Simulation summary

compound, symmetry, case, measured, functional, remark, result
GeSSe, P21/m, -, -, PBE+D3(BJ), -, density of states within about 0.2 eV of the Fermi level 0.122 states/eV per atom; shear modulus (Hill average) 23.13 GPa; Young's modulus (Hill average) 57.96 GPa; Poisson's ratio (Hill average) 0.253
hexagonal antiperovskite Ba3LiN, -, -, -, r2SCAN, -, density of states within about 0.2 eV of the Fermi level 0.722 states/eV per atom
RuAl2, Fm-3m, -, -, PBEsol, -, density of states within about 0.2 eV of the Fermi level 0.404 states/eV per atom; mean Fermi velocity 7.804 10⁵ m/s; shear modulus (Hill average) 42.03 GPa; Young's modulus (Hill average) 114.2 GPa; elastic constant C11 191.8 GPa; elastic constant C12 105.4 GPa
ZnCr6GeC2, P4/mmm, -, -, revPBE, -, density of states within about 0.2 eV of the Fermi level 0.978 states/eV per atom
ordered Hf0.4Zr0.6N, R-3m, "+1% uniaxial strain along [010], other dimensions held", -, PBE, -, "density of states within about 0.2 eV of the Fermi level 0.329 states/eV per atom; energy relative to the unstrained cell 1.631 meV/atom; uniaxial stress, positive in tension 4.450 GPa"
Al4AgNi2Ir, P4/mmm, -, -, revTPSS, -, density of states within about 0.2 eV of the Fermi level 0.422 states/eV per atom
FeNiB2, Amm2, "+2% uniaxial strain along [010], other dimensions held", -, r2SCAN, -, density of states within about 0.2 eV of the Fermi level 0.267 states/eV per atom; mean Fermi velocity 4.514 10⁵ m/s; spin polarisation near the Fermi level 15.56 %; largest spin moment on one atom 1.526 μB
tantalum monophosphide, P-6m2, on the lattice of MoP, -, r2SCAN, -, density of states within about 0.2 eV of the Fermi level 0.153 states/eV per atom
Pt2S3Se, P3m1, -, -, optB88-vdW, doubtful, density of states within about 0.2 eV of the Fermi level 0.101 states/eV per atom
Hg2Na3, P4/mbm, -, -, PBE, doubtful, density of states within about 0.2 eV of the Fermi level 0.547 states/eV per atom
SnTaCa2O6, P4/mmm, -, -, PBE, -, density of states within about 0.2 eV of the Fermi level 0.404 states/eV per atom
TaIr6GeSi, P-6, -, -, LDA, -, density of states within about 0.2 eV of the Fermi level 0.668 states/eV per atom
ordered Sn0.25Si0.25Ge0.5, R3m, "+2.4% uniaxial strain along [0001], other dimensions held", -, LDA, -, density of states within about 0.2 eV of the Fermi level 0.077 states/eV per atom
HfMoN2, P-6m2, -, -, PBE, -, density of states within about 0.2 eV of the Fermi level 0.604 states/eV per atom; mean Fermi velocity 2.901 10⁵ m/s
barium monosilicide, Cmcm, -1.5% biaxial strain in the (001) plane, -, PBE, doubtful, density of states within about 0.2 eV of the Fermi level 0.266 states/eV per atom; mean Fermi velocity 2.785 10⁵ m/s
La2PtAuAl6, Cm, at 4 GPa, -, r2SCAN, doubtful, density of states within about 0.2 eV of the Fermi level 0.339 states/eV per atom
indium monoantimonide, -, two-dimensional (2D) nanosheet, -, PBEsol, doubtful, density of states within about 0.2 eV of the Fermi level 0.297 states/eV per atom
ordered Sn0.5Ge0.5, I-4m2, at 6 GPa, -, PBE, -, density of states within about 0.2 eV of the Fermi level 0.391 states/eV per atom; mean Fermi velocity 13.22 10⁵ m/s
1T-TiSe2, P-3m1, at 1.5 GPa, "TiSe2 (P-3m1) at ambient pressure: plasma energy 0.992 eV (single crystal, in the basal plane, 300 K, Drude-Lorentz fit to infrared reflectance)", PBE+D3(BJ), -, "density of states within about 0.2 eV of the Fermi level 0.315 states/eV per atom; mean Fermi velocity 4.422 10⁵ m/s; Drude plasma energy (mean over directions) 3.039 eV; Drude plasma energy (in the basal plane) 3.330 eV; Drude plasma energy (along c) 2.349 eV; resistivity times mean free path, ρλ (mean over directions) 27.28 10⁻¹⁶ Ω m²"
PtAuNi2Si2, P3m1, -0.5% biaxial strain in the (0001) plane, -, LDA, -, "density of states within about 0.2 eV of the Fermi level 0.372 states/eV per atom; energy relative to the unstrained cell 0.513 meV/atom; mean in-plane stress, positive in tension -1.165 GPa"
W3Ta, Ama2, -, -, PBEsol, -, density of states within about 0.2 eV of the Fermi level 0.647 states/eV per atom
GeP3, R-3m, at 2 GPa, -, AM05, -, density of states within about 0.2 eV of the Fermi level 0.211 states/eV per atom
LiDySe2, R-3m, -, -, PBEsol, doubtful, density of states within about 0.2 eV of the Fermi level 1.393 states/eV per atom
ZnSn4Se5, I4/mmm, at 1 GPa, -, LDA, -, density of states within about 0.2 eV of the Fermi level 0.104 states/eV per atom
ordered TaGe0.5Sn0.5, P3m1, -, -, LDA, -, density of states within about 0.2 eV of the Fermi level 0.540 states/eV per atom; mean Fermi velocity 4.182 10⁵ m/s
CuAl2Co5, P3m1, -, -, PBEsol, -, density of states within about 0.2 eV of the Fermi level 0.820 states/eV per atom; spin polarisation near the Fermi level -41.40 %; largest spin moment on one atom 1.677 μB
NbHfO4, P-4m2, -, -, MS2, -, density of states within about 0.2 eV of the Fermi level 0.677 states/eV per atom
NbScN2Br2, P-6m2, -, -, rev-vdW-DF2, -, density of states within about 0.2 eV of the Fermi level 0.756 states/eV per atom; shear modulus (Hill average) 28.39 GPa; Young's modulus (Hill average) 72.97 GPa; elastic constant C11 184.1 GPa; elastic constant C12 86.96 GPa; elastic constant C13 21.45 GPa
Pb2TiBeSr, P4/nmm, -, -, PBE, doubtful, density of states within about 0.2 eV of the Fermi level 0.579 states/eV per atom; largest spin moment on one atom 1.089 μB
SnRuSr2O6, I4/m, -1.6% uniaxial strain along [001], -, PBEsol, -, density of states within about 0.2 eV of the Fermi level 0.404 states/eV per atom; spin polarisation near the Fermi level -99.12 %; largest spin moment on one atom 1.352 μB
HfTi2N3, P-3m1, -0.8% biaxial strain in the (11-20) plane, -, PBEsol, "doubtful: the k-mesh, or the interpolation on it, may be too coarse", density of states within about 0.2 eV of the Fermi level 0.346 states/eV per atom
Ni2BaAs2, C2/m, +2.4% biaxial strain in the (001) plane, -, PBEsol, -, "density of states within about 0.2 eV of the Fermi level 0.710 states/eV per atom; energy relative to the unstrained cell 7.802 meV/atom; mean in-plane stress, positive in tension 2.946 GPa"